Calculated properties

formula & symmetry & case & theory & atomic volume [A^3/atom] & experimental value \\
\hline
Ca1 Ga2 O6 Si1 & C2, monoclinic & - & r2SCAN & 11.2 & - \\
As2 Ba1 Mg1 O7 & P-1, triclinic & - & r2SCAN & 13.4 & - \\
Na2SnO2 & P212121 & - & r2SCAN+rVV10 & 16.0 & - \\
LiPdAlSi & F-43m & - & r2SCAN & 13.6 & - \\
Bi4 O7 & Cmcm, orthorhombic & no spin & r2SCAN+rVV10 & 14.8 & Bi4 O7 (P-1): volume = 15.47 Å³/atom (diffraction) \\
Bi3 K1 Na2 & Pmmm, orthorhombic & - & r2SCAN+rVV10 & 30.3 & - \\
B4 Fe1 Mn2 & Immm, orthorhombic & - & r2SCAN & 8.2 & - \\
Ge2 Pa1 Pd2 & I4/mmm, tetragonal & - & r2SCAN & 18.0 & - \\